Computed values

Crystal & Symmetry & Case & Theory & Remark & Result & measured \\
\hline
monoclinic W2ZrMoTe8 & Pm, no. 6 & - & PBE+D3(BJ) & - & calculated electronic band gap 0.00 eV & - \\
monoclinic B3N2As & C2/m, no. 12 & - & DFT (PBE) & - & minimum atomic pair distance r_min 1.437 Å & - \\
trigonal TiSTe & P3m1, no. 156 & 2D sheet, 1-layer & r²SCAN+D3(BJ) & - & density of states within about 0.2 eV of the Fermi energy 0.301 states/eV per atom & - \\
tetragonal NaLi2CuTiSe4 & P-42m, no. 111 & - & DFT (PBE) & - & V/N 25.3 Å³/atom & - \\
cubic ordered Al0.25Ga0.75P & P-43m, no. 215 & Si at the Al position, 1 of 4 replaced & DFT (PBE) & doubtful: it includes the strain energy of another functional's geometry & substitution energy 1.93 eV & - \\
HgZnSe2 & P63mc & - & PET-MAD-S 1.6 (machine-learned potential) & without LO-TO splitting & highest phonon wavenumber at q = 0 (without LO–TO splitting) 224 1/cm & - \\
triclinic SiGe3N4O2 & P1, no. 1 & - & DFT (PBEsol) & - & electron band mass 0.38 m_0 & - \\
monoclinic HfZrO2STe & P21, no. 4 & - & DFT-LDA & - & Zr–neighbour distance averaged over the 3 closest atoms 2.117 Å; Hf–neighbour distance averaged over the 3 closest atoms 2.077 Å & - \\
6H-lead iodide & - & - & HSE06@PBE & - & calculated electronic band gap 2.81 eV & PbI2 (P-3m1): band gap 2.5 eV (earlier measurements by other methods) \\
orthorhombic Sn2GeSiO8 & Cmmm, no. 65 & Sb at the Sn position, 1 of 4 replaced & DFT (PBE) & - & calculated max. energy gap near E_F 0.480 eV; calculated electronic gap between occupied and empty levels 0.000 eV & - \\
Co & Fm-3m & neutral H interstitial, 27-atom cell, from the pure elements & DFT-LDA & - & ΔE_f -0.25 eV & - \\
MoPt2 & - & film with its surfaces parallel to the (001) planes, roughly 12 Å in thickness, outermost Pt sites occupied by Ni & DFT (PBEsol) & - & density of states within about 0.2 eV of the Fermi energy 1.045 states/eV per atom & - \\
mixed-valence perovskite CsAuI3 & - & Te at the I position (site 2 of 2), with 8.33% tellurium & DFT (PBE) & - & calculated max. energy gap near E_F 0.490 eV; calculated electronic gap between occupied and empty levels 0.000 eV & undoped CsAuI3 (I4/mmm): band gap 1.06 eV (powder, optical absorption edge) \\
hexagonal Na2LiSn & P63/mmc, no. 194 & - & DFT-LDA & - & V/N 25.1 Å³/atom & - \\
rhombohedral HfNbCN(11-20) surface & R3m, no. 160 & 9.6 Å thick & DFT (PBE) & - & workfunction 3.33 eV & - \\
rhombohedral Pb2CGe & R3m, no. 160 & N at the C position, with 25% nitrogen & r2SCAN meta-GGA & - & density of states within about 0.4 eV of the Fermi energy 0.290 states/eV per atom & - \\
InGaP2 & Pmn21 & (100) surface, 6.0 Å film & MACE-MPA-0+D3(BJ) (machine-learned potential) & - & E_surf 0.77 J m⁻² & - \\
rhombohedral NaNCO & R3m, no. 160 & - & DFT-LDA & - & calculated min. direct gap 4.466 eV & - \\
Na2CdSnTe4 & I-42m & - & PET-OMAD-S (machine-learned potential) & - & enthalpy of formation -0.50 eV per atom & - \\
trigonal In3GaAl2N6 & P3m1, no. 156 & neutral Al antisite on the In site (site 2 of 3), supercell size: 36 atoms, reference: pure elements & SevenNet-l3i5 (machine-learned potential) & - & ΔE_f -3.18 eV & - \\
HfSnS4 & P3m1 & P substituting for S (site 3 of 4), 6.25% P & DFT-LDA & - & net spin magnetisation per cell 0.979 μB; largest local spin magnetic moment μ_spin 0.388 μB & - \\
Mo4S3Se2Te3 & Cm & - & PBE+D3(BJ) & - & B_0 53 GPa & - \\
orthorhombic AgCu2Sn(1 0 0) surface & Pmmn, no. 59 & 6.6 Å thick & DFT (PBEsol) & - & E_surf 0.97 J m⁻² & - \\
orthorhombic Al3GaSb3Bi & Pmm2, no. 25 & - & r2SCAN meta-GGA & - & lattice parameter a 4.392 Å; unit cell dimension b 8.787 Å; unit cell dimension c 6.213 Å & - \\